Pd [Fm-3m], Zn substituting for Pd, 1 in 27 | DFT-PBEsol | lattice constant a: 3.870 Å | mean distance from the doped site to its 12 nearest neighbours: 2.715 Å | change in volume per atom: -0.365 %
Co2B [#140] | DFT-PBE | lattice constant a: 4.960 Å | lattice constant c: 4.268 Å | density: 8.142 g/cm³ | mean distance to the nearest neighbour: 2.131 Å | shortest distance between two atoms: 2.131 Å [experiment: a = 5.01, c = 4.21 Å (CuAl2 type (C16)), density = 8100 kg/m³]
C54 TiSi2 | DFT-PBE | lattice constant a: 4.802 Å | lattice constant b: 8.262 Å | lattice constant c: 8.567 Å | density: 4.066 g/cm³ | mean distance to the nearest neighbour: 2.542 Å | shortest distance between two atoms: 2.534 Å [experiment: a = 4.8, b = 8.27, c = 8.55 Å (quoted from Rosenkranz and Frommeyer, on the paper's own axes), density = 4.13 g/cm³ (orthorhombic, X-ray density)]
HfZrSe2Te2 [#156] | r²SCAN+D3(BJ) | lattice constant a: 3.876 Å | lattice constant c: 12.99 Å
LaAu2Si2 [I4/mmm], under -1% of biaxial strain in the (001) plane | DFT-PBEsol | lattice constant a: 4.275 Å | lattice constant c: 10.31 Å [experiment: unstrained LaAu2Si2 (I4/mmm): a = 4.337, c = 10.18 Å (diffraction)]
SnSiGe2 [P3m1], P substituting for Ge (site 5 of 6), 16.7% P | DFT-PBEsol | lattice constant a: 4.150 Å | lattice constant c: 19.78 Å | mean distance from the doped site to its 4 nearest neighbours: 2.474 Å | change in volume per atom: -1.144 %
BaReO3 [#221] | DFT-r2SCAN | lattice constant a: 4.032 Å
InAl2P2As [#156], substitutional selenium impurity at the phosphorus site (Se_{P}) (next to 1 Al and 3 In), 1 in 8 | DFT-PBEsol | lattice constant a: 4.025 Å | lattice constant c: 9.872 Å | mean distance from the doped site to its 4 nearest neighbours: 2.631 Å | change in volume per atom: 0.936 %
NbMo [#65] | DFT-PBE | lattice constant a: 3.227 Å | lattice constant b: 4.598 Å | lattice constant c: 4.525 Å | density: 9.340 g/cm³ | mean distance to the nearest neighbour: 2.779 Å | shortest distance between two atoms: 2.779 Å
W2PtAl5 [#123], substitutional zinc impurity at the aluminum site (Zn_{Al}) (next to 8 Al and 4 W), 1 in 20 | DFT-PBEsol | lattice constant a: 3.831 Å | lattice constant c: 8.175 Å | mean distance from the doped site to its 12 nearest neighbours: 2.795 Å | change in volume per atom: -0.241 %
Zr6Co7Al16 [Fm-3m] | DFT-PBEsol | lattice constant a: 11.94 Å
W2Mo2Se3Te5 [#6] | r²SCAN+D3(BJ) | lattice constant a: 6.140 Å | lattice constant b: 3.420 Å | lattice constant c: 13.73 Å | β of the conventional cell: 91.32 °